First-principles data

HfN₆Zr₅ (C2/m) | PBEsol | E_form -1.93 eV/atom
As₃GaIn₂ (C222₁) | MACE-MPA-0 (machine-learned potential) | E_form -0.27 eV/atom
AgInOSe (I212121) | PBE | E_form -0.60 eV/atom
wurtzite BP (P63mc) | MACE-MPA-0 (machine-learned potential) (remark: doubtful: it includes the strain energy of another functional's geometry) | E_form -0.39 eV/atom [experiment: BP (F-43m): formation enthalpy -115 kJ/mol (give or take 0.024, from β-rhombohedral boron and white phosphorus, at 298 K, by fluorine combustion calorimetry)]
Ag₃BiS₃ (R3c) | PBE | E_form -0.15 eV/atom
Co₃Pd (R3̄m) | PBEsol | E_form 0.10 eV/atom
Sn2Si3C2Ge3 (R3m) | LDA (remark: doubtful: it includes the strain energy of another functional's geometry) | E_form 0.43 eV/atom
In2Al3P2As3 (R3m) | r2SCAN | E_form -0.52 eV/atom
ordered HgS₀.₂₅Se₀.₅Te₀.₂₅ (Pm) | PBE | E_form -0.15 eV/atom
HfTi2N3 (P-3m1) | SCAN | E_form -1.96 eV/atom
Fe5Mn3 (Im-3m) | SCAN (remark: doubtful: it includes the strain energy of another functional's geometry) | E_form 0.22 eV/atom
Ca₃CdLa₃Pb (R3̄m) | r2SCAN | E_form -0.27 eV/atom
Fe3Si (Pm-3m) | PBEsol | E_form -0.31 eV/atom [experiment: Fe3Si (Fm-3m): formation enthalpy -93.8 kJ/mol (298 K)]
HfPtTe₈Zr₂, 2D sheet | PET-OMat-S (machine-learned potential) | E_form -0.67 eV/atom
Al3As2PO12 (C2) | SevenNet-l3i5 (machine-learned potential) | E_form -2.20 eV/atom
InO₃Sc (P6₃/mmc) | PBEsol | E_form -2.51 eV/atom
AlGaO₃ (Cm) | SCAN (remark: doubtful: it includes the strain energy of another functional's geometry) | E_form -2.74 eV/atom
N₂ScY (P4/mmm) | LAK | E_form -1.91 eV/atom
Li4FeF7 (F-43m) | PBE+U | E_form -3.04 eV/atom
AgAuCuSn (F4̄3m) | PBEsol | E_form 0.02 eV/atom
Ga₃O₄ (Fd3̄m) | LDA (remark: doubtful: it includes the strain energy of another functional's geometry) | E_form -1.93 eV/atom
IN₂PTa₂ (Pc) | PBE | E_form -0.53 eV/atom
Mg2CdZnS4 (Pm) | PBE | E_form -1.08 eV/atom
MnPb (P2₁3) | rev-vdW-DF2 | E_form 0.55 eV/atom